{"formula": "orthorhombic Fe1 Hf2 Nb1 O8", "sg": "Cmm2", "xc": "DFT (PBE)", "computed band gap [eV]": 0.65}
{"formula": "ilmenite-type MgSiO3", "case": "-1% [0001] uniaxial strain", "xc": "r²SCAN+rVV10", "computed band gap [eV]": 7.16, "experimental value": "unstrained MgSiO3 (enstatite, Pbca): band gap 8.8 eV (300 K, normal-incidence specular reflectance)"}
{"formula": "trigonal Cd3 Mg1 S6 Zn2", "sg": "P3m1", "xc": "HSE06@PBE", "computed band gap [eV]": 2.40}
{"formula": "Al4TeSe2S", "sg": "P3m1", "xc": "HSE06@PBE", "computed band gap [eV]": 1.18}
{"formula": "zincblende GaN", "xc": "GW (G0W0@PBE)", "computed band gap [eV]": 2.62, "experimental value": "band gap 3.3 eV (zincblende, 0 K, direct)"}
{"formula": "orthorhombic S2 V1", "sg": "Pnnm", "xc": "DFT (PBEsol)", "computed band gap [eV]": 0.00}
{"formula": "orthorhombic S5 Se1 Sn6", "sg": "Amm2", "case": "under 1 GPa pressure", "xc": "TASK", "computed band gap [eV]": 0.45}
{"formula": "orthorhombic O3 Sr1 Zr1", "sg": "Cmcm", "xc": "PBE0@PBE", "computed band gap [eV]": 6.12}
{"formula": "AlB2-type ZrB2", "sg": "P6/mmm", "case": "+1.2% [11-20] uniaxial strain", "xc": "DFT (PBE)", "computed band gap [eV]": 0.00}
{"formula": "trigonal C1 Hf2 Mo1 N2", "sg": "P-3m1", "xc": "DFT (PBE)", "computed band gap [eV]": 0.00}
{"formula": "rhombohedral ordered Sn2.5Ge0.5C2", "sg": "R3m", "case": "under 5 GPa pressure", "xc": "revTPSS", "computed band gap [eV]": 0.00}
{"formula": "WTe2", "sg": "R3m", "xc": "GW (G0W0@PBE)", "computed band gap [eV]": 1.18, "experimental value": "WTe2 (Pmn21): band gap 0.07 eV (nanostructure, 1 layer, micro-focus laser ARPES at 30-40 K)"}
{"formula": "tetragonal Bi1 Na1 O6 Ti2", "sg": "P4/mmm", "xc": "HSE06 hybrid DFT", "computed band gap [eV]": 3.48, "experimental value": "Na0.5Bi0.5TiO3 (alloy, R3c): optical gap 3.03 eV (ceramic, direct-gap Tauc plot, UV-visible Tauc plot)"}
{"formula": "rhombohedral Cd1 In2 O6 Zn2", "sg": "R3m", "case": "-0.8% (11-20) biaxial strain", "xc": "DFT (PBEsol)", "computed band gap [eV]": 0.37}
{"formula": "tetragonal ordered Ga0.5Al0.5N", "sg": "P-4m2", "xc": "HSE06 hybrid DFT", "computed band gap [eV]": 4.02}
{"formula": "Mo1 Te2", "case": "isolated sheet, biaxial in-plane strain ε = +3%", "xc": "HSE06 hybrid DFT", "computed band gap [eV]": 1.31}